DFT results

When a (11-20)-oriented surface of ordered HgS0.5Te0.5 (R3m) (slab thickness = 4.4 Å) is calculated with LDA, the VBM depth below vacuum is 5.35 eV.
When VTaO4 (F222) is calculated with r2SCAN, the a-axis length is 5.506 angstrom, the b is 5.507 angstrom, the length of lattice vector c is 9.655 angstrom, the crystallographic density Dx is 6.714 g/cm^3, the average nearest-neighbour interatomic distance is 1.982 angstrom and the average distance from Ta to its 6 nearest neighbors is 1.982 angstrom.
When Ga4Al2Tl6S3Se9 (Cm) is calculated with PBE+D3(BJ), the crystallographic density Dx is 6.070 g/cm^3, the average nearest-neighbour interatomic distance is 2.552 angstrom, the a-axis length is 6.743 angstrom, the b is 11.68 angstrom, the length of lattice vector c is 16.44 angstrom and the conventional unit-cell parameter β is 90.01 degrees.
We ran PBEsol on NiAs-type CrSb and found that its total magnetic moment per atom is 1.31 μB per atom.
We ran PBE+U on a neutral Cu vacancy (V_Cu) in 3R-ScCuO2 (28 atoms per supercell) (remark: doubtful) and found that its calculated largest gap near EF is 2.459 eV. Experiment gives undoped ScCuO2 (3-layer polytype, R-3m) an optical gap of 3.88 eV (powder, UV-vis absorption spectra).
We ran MACE-MPA-0 (machine-learned potential) on ZrTiSi2 (Pmn21) and found that its formation energy is -0.84 eV atom⁻¹.
We ran HSE06@PBE on the (111) surface of cubic K2PtBr6 (Fm-3m) (6.1 Å film) and found that its calculated band-gap energy is 2.61 eV.
When a substitutional Ga impurity at the Pb site (Ga_Pb) in 2H-PbI2 (-0.75% biaxial strain in the (0001) plane, 1/9 doping) is calculated with r2SCAN, the calculated largest gap near EF is 1.455 eV and the calculated E_LUMO − E_HOMO is 0.287 eV. Experimentally, undoped PbI2 (hexagonal, P-3m1) has a band gap of 2.32 eV (298 K).
We ran SevenNet-l3i5 (machine-learned potential) on BaCd2SbBi (P3m1) (remark: without LO-TO splitting) and found that its highest optical phonon frequency at Γ is 107 cm⁻¹.
When a neutral Al vacancy in InAlPSb (Pmm2) (32-atom cell, from the pure elements) is calculated with PBEsol, the formation energy is 2.64 eV.
When a neutral Si-on-Mg antisite defect (Si_Mg) in MgB2Si2 (P21/c) (vs. pure elements, 30 atoms/cell) is calculated with MACE-MPA-0 (machine-learned potential), the formation energy is 1.26 eV.
We ran PBEsol0 on ordered Zr0.5Ti0.5O2 (Pnc2) and found that its calculated largest gap near EF is 5.492 eV and its calculated E_LUMO − E_HOMO is 5.492 eV. In the lab, Zr0.5Ti0.5O2 (alloy, Pbcn) shows a band gap of 3.65 eV (diffuse reflectance at room temperature).
We ran PBEsol on Sn2SiGe3 (Imm2) and found that its a-axis length is 4.175 angstrom, its b is 4.193 angstrom, its length of lattice vector c is 17.86 angstrom, its crystallographic density Dx is 5.135 g/cm^3, its average nearest-neighbour interatomic distance is 2.523 angstrom and its shortest distance between non-H atoms is 2.467 angstrom.
We ran PW91 on a neutral S-on-Se antisite defect (S_Se) in Cd4SSeTe2 (R3m) (vs. pure elements, 32 atoms/cell) (remark: doubtful: it includes the strain energy of another functional's geometry) and found that its formation energy is 0.05 eV.
We ran r2SCAN on a thin film exposing the (010) face of AlGa2P3 (film thickness ~12 Å, {110}-oriented with respect to the parent cubic axes, N in place of the outermost P) and found that its VBM depth below vacuum is 5.08 eV.
When a substitutional Zr impurity at the Hf site (Zr_Hf) in HfCaAs2 (R-3m) (-0.5% biaxial strain in the (0001) plane (cubic {111}), 1 in 7 substituted) is calculated with PBEsol, the a-axis length is 3.868 angstrom, the length of lattice vector c is 20.27 angstrom, the average nearest-neighbor distance at the 6-coordinate dopant site is 2.722 angstrom and the relative variation of the volume per atom is 0.108 %.
We ran PBE on the (010) surface of TaNbAsP (Imm2) (10.3 Å film) and found that its surface energy per unit area is 2.46 J/m2.
We ran PBEsol on a substitutional Pb impurity at the Al site (Pb_Al) (site 4 of 4) in Al2GaN3 (Cm) (1 of 12 replaced) and found that its total spin moment per cell is 0.924 μB and its maximum atom-resolved spin moment is 0.152 μB.
When a substitutional Cl impurity at the O site (Cl_O) in Cr2MgO4 (I41/amd) (1 of 16 replaced) is calculated with r²SCAN+rVV10, the calculated largest gap near EF is 1.934 eV and the calculated E_LUMO − E_HOMO is 0.000 eV. Measurements on Cr2MgO4 (Fd-3m) find an optical gap of 1.95 eV (nanostructure, diffuse reflectance).
When a (010)-oriented surface of CuNa2O2 (Immm) (slab thickness = 9.1 Å) is calculated with RPBE (remark: doubtful), the surface energy per unit area is 0.66 J/m2.
When a substitutional Cu impurity at the Pt site (Cu_Pt) in PtBaSb (P-6m2) (1 of 8 replaced) is calculated with WC (remark: doubtful: it includes the strain energy of another functional's geometry), the energy of substitution is 0.65 eV.
When a substitutional N impurity at the S site (N_S) (next to 2 Hf and 1 Ti) in TiHfS2Se2 (Pm) (1 of 8 replaced) is calculated with PBE+D3(BJ), the density of electronic states g(E) within roughly 0.4 eV on either side of the Fermi level is 0.180 states/eV per atom.
When a two-dimensional (2D) nanosheet of ordered Hf0.5Zr0.5Se2 (P21/m) (2-layer-thick film) is calculated with HSE06@PBE (remark: doubtful: the step to a band edge, which was taken from another method's bands, may not hold here), the electron affinity χ is 4.75 eV.
When the (11-20) surface of AgInSn (P3m1) (6.8 Å film) is calculated with PBEsol (remark: doubtful: it includes the strain energy of another functional's geometry), the surface energy per unit area is 0.45 J/m2.